At the HSE06 hybrid DFT level, orthorhombic Tl₄ZnTe₃ (Iba2, #45) shows a calculated lowest direct bandgap of 0.92 eV.
According to DFT (PBE), orthorhombic Fe₂O₃ (Pnma, #62) has a magnetization M of 0.00 μB/atom. As measured, Fe2O3 (γ) has a saturation moment per atom of 0.472 μB (4.2 K).
According to r2SCAN meta-GGA, triclinic PbMgB₂O₅ (P1̄, #2) has a volume per atom of 11.5 Å³ per atom.
According to DFT (PBE), cubic SrRh₂ (Fd3̄m, #227) has a volume per atom of 19.4 Å³ per atom.
At the HSEsol level, cubic ordered KBr₀.₅Cl₀.₅ (Fd3̄m, #227) shows a magnetization M of 0.00 μB/atom.
At the r2SCAN meta-GGA level, monoclinic Cs₃AgPt₂Te₄ (C2/m, #12) shows an E_form of -0.79 eV/atom.
According to r²SCAN+rVV10, pyrochroite Mn(OH)2 (P-3m1) has a magnetization M of 0.00 μB/atom.
At the r2SCAN meta-GGA level, tetragonal SrPdGe₃ (I4mm, #107) shows a volume per atom of 20.7 Å³ per atom.
According to r2SCAN meta-GGA, tetragonal Pd₅TlAl₂ (P4/mmm, #123) has a volume per atom of 15.4 Å³ per atom.
At the r²SCAN+rVV10 level, V4S9I4 (P4/nmm) shows a density of 3.53 g/cm^3, an energy above the lowest-energy combination of other phases of -13 meV/atom and a cohesion energy of 3.90 eV/atom.
According to HSE06 hybrid DFT, tetragonal LiYSiO₄ (I4̄, #82) has an E_form of -3.04 eV/atom.
According to r2SCAN meta-GGA, tetragonal SrCo₂C₂ (I4/mmm, #139) has a density of 6.22 g/cm^3, an energy above the lowest-energy combination of other phases of 74 meV/atom, a cohesion energy of 5.31 eV/atom and a density of states at the Fermi level of 0.23 per eV per atom.
According to r2SCAN meta-GGA, BaMnZnP2 (P42/mmc) has a calculated lowest direct bandgap of 0.54 eV.
According to HSE06 hybrid DFT, orthorhombic Al₂VO₄ (Imma, #74) has a magnetization M of 0.00 μB/atom.
According to r²SCAN+D4, orthorhombic PBr₃ (Pnma, #62) has a magnetization M of 0.00 μB/atom.
According to r²SCAN+rVV10, EuBiO4 (C2/c) has an E_form of -1.98 eV/atom.
At the r²SCAN+U level, trigonal Co₄U₂O₉ (P3c1, #158) shows a site magnetic moment (max.) of 2.61 Bohr magnetons, a magnetic polarization J of 0.00 T and an energy of the lowest non-ferromagnetic order relative to the ferromagnetic state of -12 meV per magnetic atom.
At the r²SCAN+U level, triclinic Ti₇F₂₇ (P1, #1) (remark: the magnetic order is undecided) shows a magnetization M of 0.03 μB/atom.
At the DD-r²SCANH level, alpha-quartz-type BPO₄ shows an offset of the lowest direct gap above the band gap computed with DD-r²SCANH of 0.17 eV.
At the r2SCAN meta-GGA level, LiYbF4 (I41/a) shows an E_form of -3.85 eV/atom.
According to r2SCAN meta-GGA, orthorhombic Na₂HgO₂ (Fddd, #70) has a volume per atom of 15.9 Å³ per atom. In the lab, Na2HgO2 (I4/mmm) shows a volume of 15.58 Å³/atom (diffraction).
At the r2SCAN meta-GGA level, orthorhombic MgAuAl (Pnma, #62) shows a magnetization M of 0.00 μB/atom.
According to HSE06 hybrid DFT, vaterite-type YBO3 (C2/c) has a volume per atom of 10.8 Å³ per atom. When YBO3 (Cmcm) is measured, the volume is 10.89 Å³/atom (diffraction).
According to r2SCAN meta-GGA, tetragonal ThRu₂Ge₂ (I4/mmm, #139) has a calculated bandgap of 0.00 eV.